| formula | space group | system | experiment | method | remark | net moment [μB per atom] |
|---|---|---|---|---|---|---|
| Cd2 Mn1 Se1 Te2 | #44 | -3% biaxial strain in the (001) plane | - | r²SCAN | - | 0.83 |
| F4 Fe1 Mg1 | #65 | -1.5% uniaxial strain along [001] | - | PBE+U | - | 0.67 |
| Co3 Li3 O8 V1 | #12 | - | - | PBE+U | - | 0.07 |
| SiTiN | Pmn21 | - | - | LDA | - | 0.08 |
| Sr2HfRuO6 | I4/m | -2% biaxial strain in the (100) plane | - | PBEsol | - | 0.20 |
| Co1 Rh1 | #166 | at 12 GPa | - | PBEsol | - | 0.88 |
| Fe4Ti2Mn2Ge7 | I4/mmm | - | - | PBE | - | 0.79 |
| Co1 Pt1 | #221 | - | Co1 Pt1 (tetragonal, P4/mmm): saturation moment per atom = 1.18 μB | revPBE | - | 1.17 |
| Co5 Ru3 Si8 | #8 | - | - | r²SCAN | - | 0.10 |
| Cu1 La1 Ni4 | #187 | +1.5% uniaxial strain along [0001], other dimensions held | - | PBEsol | doubtful | 0.08 |
| Co1 Ni6 Pt1 | #25 | - | - | r²SCAN | - | 0.84 |
| D03 Fe3Ga | - | on the lattice of Fe3Al | - | PBEsol | - | 1.53 |
| CoS2 | Pa-3 | - | saturation moment per atom = 0.28 μB (pyrite) | r²SCAN | - | 0.33 |
| Mn1 P1 Te3 | #12 | - | - | rev-vdW-DF2 | - | 0.00 |
| Na4Fe3ZnF12 | Im-3m | - | - | PBE+U | - | 0.60 |
| InVAs2I2 | Cm | - | - | LDA | - | 0.12 |
| ScCo6Ge6 | P6/mmm | - | - | PBE | - | 0.00 |
| Br2 Co1 O2 Ti1 | - | two-dimensional structure, +2% uniaxial strain in its plane, at right angles to a shortest lattice vector | - | LDA | - | 0.49 |
| Au2 Bi1 Ga1 Gd2 | #187 | - | - | PBE | - | 2.41 |
| Pd4GeV | P-6m2 | - | - | vdW-DF-C09 | - | 0.30 |
| Ga8 Ge8 Mn7 Zr6 | #139 | - | - | PBE | - | 0.02 |
| Al3 Ba1 Mn6 Ni2 | #191 | - | - | PBE | - | 0.00 |
| TiPtTe4 | P2/m | - | - | r²SCAN | - | 0.05 |
| Fe3Co | Pm-3m | on the lattice of Fe3Pt | unstrained Fe3Co (phase not stated): saturation moment per atom = 2.5 μB (approximate peak value of Fe-Co alloys near this composition) | PBEsol | - | 2.38 |
| Ga1 Mn3 | #6 | +1.5% biaxial strain in the (001) plane, other dimensions held | unstrained Ga1 Mn3 (tetragonal D0_22, I4/mmm): saturation moment per atom = 0.25 μB (approximate value) | PBE | - | 0.00 |
| B2 Cr1 Fe1 | #109 | - | - | PBE | - | 0.48 |
| Co3GaN | Pm-3m | - | - | PBEsol | - | 0.47 |
| Cu1 Fe1 O1 Te1 | #129 | -1.2% biaxial strain in the (001) plane | - | rev-vdW-DF2 | - | 0.84 |
| Li2 Mg1 Mn3 O8 | #166 | - | Li2 Mg1 Mn3 O8 (P4332): net moment = 0.643 μB/atom (roughly, at 1.8 K, by magnetisation measurements, on a polycrystal) | LAK | - | 0.64 |
| Co1 Ge1 Mo1 | #189 | on the lattice of TiCoGe | - | LDA | - | 0.10 |
| Ba1 Co1 F6 Sr1 | #41 | - | - | PBE+U | - | 0.33 |
| Sr2Mn2ZnBi3 | I4mm | - | - | PBEsol | - | 0.88 |